Calculated properties

When a sheet of MnSnH3 in Cmcm (2 layers) is calculated with PBE+D3(BJ) (remark: doubtful), the work function is 4.39 eV.

We ran PBEsol on the (110) surface of MnAu4 in I4/m (4.6 Å film) and found that its work function is 5.07 eV.

When Fe2Co (001) in No. 69 (12.1 Å film) is calculated with PBE, the work function is 4.75 eV.

When fcc Ag (001) (12.4 Å film) is calculated with PBE, the work function is 4.26 eV. Measurements on it find a work function of 4.64 eV (fcc, single crystal, (001) face).

When W2Mo (010) in No. 69 (4.5 Å film) is calculated with PBEsol, the work function is 4.59 eV.

When Ge2Sb2Te5 (010) in No. 8 (9.2 Å film) is calculated with PBE, the work function is 4.68 eV. Measurements on Ge2Sb2Te5 (metastable rock salt, Fm-3m) find a work function of 5.1 eV (film, (111) face, laser photoemission).

We ran PBEsol on TiIrO4 (100) in No. 65 (12.8 Å film) and found that its work function is 5.89 eV.

When a sheet of Zr4S4Te3Se is calculated with HSE06 (remark: doubtful: the step to a band edge, which was taken from another method's bands, may not hold here), the work function is 4.87 eV.

We ran r2SCAN+D3(BJ) on an ultrathin sheet of NbMoS4 in No. 8 (1 layer) and found that its work function is 6.18 eV.

We ran LDA on an ultrathin sheet of FeSe in No. 129 (1 layer) (remark: doubtful) and found that its work function is 4.58 eV. As measured, FeSe (P4/nmm) has a work function of 5.05 eV (on the (001) face, by laser photoemission, on a cleaved crystal).

We ran PBE on the (100) surface of Ni2GaAs in Pmn21 (6.9 Å film) and found that its work function is 4.65 eV.

When K2NiF4-type Sr2MnO4 (001) (6.3 Å film) is calculated with AM05 (remark: not the ground state; doubtful), the work function is 2.73 eV.

When AgAl3 (010) in No. 166 (4.3 Å film) is calculated with PBEsol, the work function is 4.45 eV.

We ran PBEsol on W (001) in No. 223 (3.1 Å film) and found that its work function is 4.37 eV. Experimentally, W (Im-3m) has a work function of 4.6 eV ((001) face, contact potential difference).

When a (100)-oriented film of TiNiSi2 (about 8 Å thick (on the ordered crystal's own axes), with Ta for the outermost Ti) is calculated with r2SCAN, the work function is 4.47 eV.

When a (111)-oriented film of Ir (about 11 Å thick, with Pd for the outermost Ir) is calculated with vdW-DF, the work function is 5.06 eV.